bismuth metasilicate in Cmc2$_1$, +3.6% shear strain between [001] and [010] / PBEsol / calculated minimum direct band gap 2.728 eV
KLiTa2O6 in Fm-3m / BLYP / θ$_D$^el 582.1 K
KYIn$_2$Br$_6$ in R3 / PBEsol (remark: without LO-TO splitting) / ω$_{max}$(Γ) 182 1/cm
Ag$_2$CdSiSe$_2$Te$_2$ in C2 / SCAN+rVV10 (remark: doubtful: it includes the strain energy of another functional's geometry) / formation energy -0.25 eV atom⁻¹
B$_4$PAsSb$_2$ in Pmm2 / r2SCAN / wavenumber of the lowest-lying optical phonon at the Brillouin zone centre (negative if imaginary) 114.1 1/cm / mean κ$_{lat}$ (T = 300 K) 149.3 W m-1 K-1 / mean phonon thermal conductivity κ$_{ph}$ at 300 K, excluding phonon-isotope scattering 185.9 W m-1 K-1
ScAgSnS$_3$ in Cmc2$_1$ / r2SCAN+rVV10 / formation energy -1.16 eV atom⁻¹
rock salt indium(III) nitride in Fm-3m, -1% uniaxial strain along [111] / HISS / atomic volume 12.1 Å^3/atom [lab value: unstrained InN (P63mc): volume = 15.39 Å³/atom (diffraction)]
CaGa$_2$Al$_2$ in P4/nmm / BEEF-vdW / atomic volume 20.8 Å^3/atom [lab value: CaGa2Al2 (I4/mmm): volume = 20.16 Å³/atom (diffraction)]
CoNi$_2$Ge$_3$ in P4/mmm / PET-OMat-S (machine-learned potential) / atomic volume 12.9 Å^3/atom
KBaSb in F-43m / HSE06 / calculated VBM–CBM gap 1.78 eV
TaNbMo8 in Cmmm, +1% biaxial strain in the (001) plane / HSE06 / E$_{strain}$ 3.976 meV per atom / mean in-plane stress (negative in compression) 4.147 GPa
Ba$_2$La$_2$Te$_3$S in Cm / r2SCAN / electronic density of states near the Fermi level (within about 0.4 eV) 0.492 states/eV per atom / largest normal-mode wavenumber at the simulation cell's Brillouin-zone center 191.7 1/cm / ΔH$_{mix}$ relative to BaLaTe$_2$ (R-3m) and BaLaS$_2$ (R-3m) 30.02 meV per atom
Ca$_2$La$_4$Sn$_2$AsN in I4/mmm / PBEsol / atomic volume 28.9 Å^3/atom
divanadium pentasulfide in P2$_1$/m / r2SCAN+D3(BJ) / atomic volume 20.1 Å^3/atom
Sr$_2$MnSnO$_6$ in I4/m / DD-r2SCANH / calculated VBM–CBM gap 2.36 eV
TlCdRhF6 in P312 / PBEsol / isotropic shear modulus μ (Hill approximation) 10.86 GPa / modulus of elasticity (Hill average) 29.42 GPa / elastic stiffness constant C$_{11}$ 62.83 GPa / elastic stiffness constant C$_{12}$ 41.06 GPa / elastic stiffness constant C$_{13}$ 24.46 GPa
La$_2$Ni$_2$GeSi in P-6m2 / r2SCAN / bulk modulus B 94 GPa
BaSrCa$_2$Pt in P4/mmm / r2SCAN / atomic volume 40.4 Å^3/atom
LaSc$_2$Br$_3$At$_6$ in Cm / rVV10 / atomic volume 39.2 Å^3/atom
KRb3Cl4F4 in Amm2, +5.4% shear strain between [001] and [100] / HSE06 (remark: without LO-TO splitting) / ω$_{max}$(Γ) 485 1/cm
ScHfTaO$_6$ in P4$_2$nm / PBEsol / θ$_D$^el 522.8 K
InSbTe2 in P4/mmm / PBEsol / elastic stiffness constant C$_{44}$ 9.54 GPa / ν$_{VRH}$ 0.345 / longitudinal wave velocity of the polycrystalline aggregate 3.345 km/s / speed of sound (shear waves, polycrystal) 1.627 km/s / θ$_D$^el 175.2 K
WMo$_2$STe$_4$Se in Cm / BEEF-vdW (remark: doubtful) / m$_e$* 0.75 mₑ
MnBeZn$_2$O$_4$ in I-42m / r2SCAN+rVV10 / calculated VBM–CBM gap 0.64 eV